Calculated properties

Zr11Al7 (P-31m, trigonal) / DFT (PBEsol) / atomic volume: 20 A^3/atom
TlMoF4 (P21/c) / r2SCAN meta-GGA / atomic volume: 17 A^3/atom
Hf2TiNbN4 (P4/mmm, tetragonal) / r2SCAN meta-GGA / atomic volume: 11 A^3/atom
CoBe4 (I4/m, tetragonal) / r2SCAN meta-GGA / atomic volume: 8 A^3/atom
Li3Ta3OS2F12 (Cmcm, orthorhombic) / r²SCANh / atomic volume: 19 A^3/atom
MoO2F (I4/m, tetragonal) / r²SCAN+U / atomic volume: 14 A^3/atom
SiC (carborundum) (P6222, hexagonal) / r²SCANh / atomic volume: 10 A^3/atom; vs measured: SiC (R3m): volume 10.33 Å³/atom (diffraction)
NaScTi15O32 (Pmm2) / B3LYP / atomic volume: 15 A^3/atom
Y3SiC (Pm-3m) / r2SCAN meta-GGA / atomic volume: 22 A^3/atom
TiVOs6B16 (R3m, rhombohedral) / r2SCAN meta-GGA / atomic volume: 9 A^3/atom
Na4Al4Ge12Si7 (P-43n, cubic) / r2SCAN meta-GGA / atomic volume: 22 A^3/atom
CdAl2S4 (cadmium aluminum sulfide) (Cmcm, orthorhombic) / r2SCAN meta-GGA / atomic volume: 24 A^3/atom; vs measured: CdAl2S4 (I-4): volume 22.82 Å³/atom (diffraction)